With MACE-MPA-0 (machine-learned potential), we obtain for WC (I41/amd) a volume of 11 Å³/atom. Experimentally, WC (P-6m2) has a volume of 10.32 Å³/atom (diffraction). With WC, we obtain for C6 Si3 Ti2 V1 (P3m1) (P = 4 GPa) a volume of 11 Å³/atom. With DFT-PBEsol, we obtain for gallium sesquiselenide (P6₁) (ε_biax = -0.5% in the (101̄0) plane) a volume of 24 Å³/atom. When unstrained Ga2Se3 (Cc) is measured, the volume is 24.56 Å³/atom (diffraction). Calculations on Ag2GeS3 (Cmc21) (-3.6% uniaxial strain along [010]) with SOGGA yield a volume of 21 Å³/atom. As measured, unstrained Ag2GeS3 (Cmc21) has a volume of 22.06 Å³/atom (diffraction).